First-principles data

According to PBE, the (110) surface of ScTaMnCo in P4mm (8.6 Å film) (remark: doubtful) has a work function of 4.15 eV.

In the lab, ZrN (Fm-3m) shows a work function of 3.9 eV. According to PBE, the (10-10) surface of ZrN in P63/mmc (8.3 Å film) has a work function of 3.42 eV.

At the LDA level, the (110) face of intermetallic RuIr in #123 (3.8 Å film) shows a work function of 5.32 eV.

At the r2SCAN level, a (100) film of nickel germanide (about 8 Å thick) shows a work function of 4.79 eV.

According to LDA, the (111) face of strontium cobalt hydride Sr2CoH6 in #225 (12.9 Å film) has a work function of 1.12 eV.

At the AM05 level, the (10-10) face of magnesium stannide in #189 (19.4 Å film) shows a work function of 3.31 eV.

At the r2SCAN level, the (100) surface of Th2CoN3 in Immm (3.5 Å film) (remark: doubtful) shows a work function of 2.80 eV.

According to PBEsol, the (110) surface of MgZnSe2 in P4/mmm (10.9 Å film) (remark: doubtful: the k-mesh, or the interpolation on it, may be too coarse) has a work function of 5.19 eV.

According to PBE, the (001) face of Ni2GeSi in #4 (13.8 Å film) has a work function of 4.50 eV.

According to PBE, Br substituting for Se in a sheet of Ga2SeS (1 in 8) (remark: doubtful: the k-mesh, or the interpolation on it, may be too coarse) has a work function of 3.88 eV.

At the PBE level, the (010) face of intermetallic CoFe in #65 (8.1 Å film) shows a work function of 4.90 eV.

According to optB86b-vdW, the (100) surface of AgAl5 in C2/m (7.0 Å film) has a work function of 4.09 eV.

According to PBEsol+D3, the (001) face of intermetallic LiAg in #141 (7.5 Å film) has a work function of 3.41 eV.

According to LDA, the (110) face of B2 WTa (4.6 Å film) has a work function of 4.86 eV.

At the r²SCAN+D3(BJ) level, the (0001) face of intermetallic Cu3Sn in #194 (10.8 Å film) shows a work function of 4.65 eV.

In experiments on Fe (bcc, Im-3m), the work function is 4.81 eV (single crystal, (111) face, photoemission). At the PBEsol level, the (111) face of iron in #225 (11.8 Å film) (remark: doubtful) shows a work function of 5.34 eV.

Experiment gives NiAl (Pm-3m) a work function of 4.8 eV (single crystal, (110) face). At the vdW-DF-C09 level, the (100) face of nickel monoaluminide in #12 (16.0 Å film) shows a work function of 4.30 eV.

At the PBE level, the (100) face of barium silver arsenide BaAg2As2 in #139 (6.7 Å film) shows a work function of 3.22 eV.

According to PBEsol, the (100) face of cobalt nickel silicide CoNi2Si6 in #71 (3.8 Å film) has a work function of 4.62 eV.

According to r2SCAN, the (11-20) face of intermetallic AlCu in #187 (4.1 Å film) has a work function of 4.45 eV.

According to PBE, a neutral vacant selenium site in a sheet of hafnium diselenide (under +1% of biaxial strain in its plane, 36-atom cell) has a work function of 4.67 eV.

At the WC level, the (11-20) face of Zr2CN in #166 (9.8 Å film) shows a work function of 3.10 eV.

At the PBE level, the (110) face of intermetallic Fe2CoNi in #47 (6.2 Å film) shows a work function of 4.82 eV.

According to PBE, the (101) face of intermetallic ZnIn2 in #140 (10.8 Å film) has a work function of 3.93 eV.